Calculated properties

Q: What does MACE-MPA-0 (machine-learned potential) give for Sn₃Si₃C₄Ge₂ (space group #8) (-1.6% equibiaxial strain in (001))?
A: The cell volume per atom is 16.5 Å3/atom.

Q: What does PBEsol give for Cr₃B₄ (space group #71) (at 4 gigapascals)?
A: The cell volume per atom is 7.7 Å3/atom.
In experiments on Cr3B4 (Immm) at ambient pressure, the volume is 8.20 Å³/atom (diffraction).

Task: estimate the WC result for Cd₂Zn₂SSe₃ (space group #156).
Answer: cell volume per atom 24.3 Å3/atom

Q: What does r²SCAN give for Sr₄Ir₄Ga₂SiGe (space group #107)?
A: The cell volume per atom is 23.3 Å3/atom.